Calculated properties

| Compound | Symmetry | Case | experiment | Theory | Remark | Result |
|---|---|---|---|---|---|---|
| Ru3WO8 | R-3, rhombohedral | +2.4% (0001) biaxial strain | - | DFT (PBEsol) | - | volume per atom 10 Å3/atom |
| SnSi3O8 | C2/m | - | - | PBE+D3(BJ) | - | calculated minimum direct energy gap 3.459 eV |
| manganese arsenide (MnAs) | Pnma, orthorhombic | under biaxial strain of -1.5% in the (001) plane, other dimensions fixed | unstrained MnAs (NiAs type, P63/mmc): ordered moment = 3.4 μB (for Mn) | DFT (PBEsol) | - | N(E) within ~0.2 eV of E_F 0.518 states/eV per atom; spin polarization near the Fermi level -47.98 %; maximum spin magnetic moment on a single atom 1.596 Bohr magnetons; half-trace of the in-plane stress tensor (compression negative) -5.777 GPa |
| Cd2Al3GaS8 | C2 | +1.5% biaxial strain in the (010) plane | - | PET-OMAD-S (machine-learned potential) | - | ΔE vs. the undeformed cell 1.427 meV per atom; half-trace of the in-plane stress tensor (compression negative) 0.682 GPa |
| bcc cesium | - | - | - | DFT (LDA) | - | N(E) within ~0.2 eV of E_F 1.287 states/eV per atom; ⟨v_F⟩ 5.494 10⁵ m/s |
| cubic strontium titanium oxide | Pm-3m, cubic | - | - | DFT (LDA) | - | energy difference ΔE with respect to the P63/mmc phase -61.54 meV per atom |
| 2H-copper gallium oxide | P6_3/mmc, hexagonal | under biaxial strain of +2% in the (0001) plane, other dimensions fixed | - | DFT (PBE) | - | avg. NN distance r_NN 1.923 Å; minimum first-shell distance around Ga 2.046 Å; longest Ga bond length in the first coordination shell 2.046 Å |
| PdNiSi2 | P4mm, tetragonal | - | - | PET-OMat-S (machine-learned potential) | - | elastic modulus C44 85.94 GPa; ν (Hill average) 0.351 |
| BaSr2Zr3O9 | P4/mmm | - | - | DFT (PBE) | - | formation energy from the elements -3.3 eV/atom |
| SbAlO3 | R3m, rhombohedral | - | - | DFT (PBEsol) | - | theoretical density 5.823 g/cc; avg. NN distance r_NN 1.899 Å; a-axis length 5.366 Å; unit cell dimension c 6.750 Å; mean distance d_avg of the 6 nearest atoms from the Sb site 2.439 Å |
| HfSiS | P4/nmm, tetragonal | under biaxial strain of +2% in the (001) plane, other dimensions fixed | - | MACE-MPA-0 (machine-learned potential) | - | lowest zone-centre optic mode frequency (negative when imaginary) 88.03 cm⁻¹ |
| tetragonal AGS | - | +2% (001) biaxial strain | - | DFT (PBE) | - | out-of-plane strain ε_⊥ for the (001) orientation -2.848 % |
| VPtSSe3 | P3m1, trigonal | - | - | r2SCAN+D3(BJ)-ATM | - | calculated bandgap energy 0.0 eV |
| sulvanite-type copper tantalum selenide | - | +0.8% uniaxial strain parallel to [111] | - | r2SCAN+D3(BJ) | - | lowest zone-centre optic mode frequency (negative when imaginary) 74.05 cm⁻¹; ε_∞ (isotropic average) 6.800; static refractive index n(0) averaged over directions 2.608; optical birefringence (extraordinary minus ordinary) 0.008 |
| 2H-zinc(II) sulfide | - | +2% (0001) biaxial strain | unstrained ZnS (P63mc): volume = 19.81 Å³/atom (diffraction) | PBEsol+D3(BJ) | - | volume per atom 19 Å3/atom |
| MgO | Fm-3m | +3% uniaxial strain along [111] | - | PBEsol+D3 | - | effective mass of electrons 0.32 m_0 |
| Sr2ZrHfO6 | I4/m, tetragonal | +1.5% (110) biaxial strain | - | PET-OMat-S (machine-learned potential) | - | ΔE vs. the undeformed cell 6.702 meV per atom; half-trace of the in-plane stress tensor (compression negative) 4.960 GPa |
| Cd5HgS5Se | P31m, trigonal | - | - | PBEsol+D3(BJ) | doubtful: it includes the strain energy of another functional's geometry | formation energy from the elements -0.6 eV/atom |
| CoNi2Ge6 | P-3m1 | - | - | SevenNet-0 (machine-learned potential) | - | volume per atom 16 Å3/atom |
| ZrTiVN | P-6m2, hexagonal | -2% (0001) biaxial strain | - | vdW-DF2 | - | N(E) within ~0.2 eV of E_F 1.141 states/eV per atom; ΔE vs. the undeformed cell 12.69 meV per atom; half-trace of the in-plane stress tensor (compression negative) -6.679 GPa |
| BST50 (BaSrTi2O6) | Fm-3m, cubic | +1.5% uniaxial strain parallel to [111] | - | rigid-ion Morse (force field) | - | volume per atom 13 Å3/atom |
| YIn2GaN4 | I4/mmm, tetragonal | - | - | DFT (r2SCAN) | - | calculated bandgap energy 0.4 eV |
| La2FeScO6 | R-3 | - | - | LDA (VWN) | - | N(E) within ~0.2 eV of E_F 0.534 states/eV per atom; spin polarization near the Fermi level -5.83 %; maximum spin magnetic moment on a single atom 3.456 Bohr magnetons |
| Sc2LuAlO6 | P-6m2, hexagonal | - | - | DFT (r2SCAN) | - | effective mass of electrons 0.60 m_0 |